Computed values

hexagonal Hf2MoC3 (P63/mmc) was studied in r2SCAN meta-GGA, where its volume equals 11.6 Å³ per atom.
Within r2SCAN meta-GGA, monoclinic Sc2ZrNi2 (C2/m) is found to have a volume of 18.2 Å³ per atom.
As measured, PrRuSi (P4/nmm) has a volume of 20.15 Å³/atom (diffraction). Within r2SCAN meta-GGA, PrRuSi (P4/nmm) is found to have a volume of 21.0 Å³ per atom.
Within r²SCAN+rVV10, tetragonal SrSnF4 (P4/nmm) is found to have a volume of 15.3 Å³ per atom.
Within r²SCAN+U+rVV10, triclinic Ni(BF4)F (P-1) is found to have a volume of 11.4 Å³ per atom.
Within r2SCAN meta-GGA, CoTi3V4S14 (P3) is found to have a volume of 18.0 Å³ per atom.
cubic CsLa27As26 (Pm-3m) was studied in r²SCAN+rVV10, where its volume equals 26.1 Å³ per atom.
Experimentally, MgO (Fm-3m) has a volume of 9.34 Å³/atom (diffraction). Within r²SCAN+U, B8 magnesium oxide is found to have a volume of 9.4 Å³ per atom.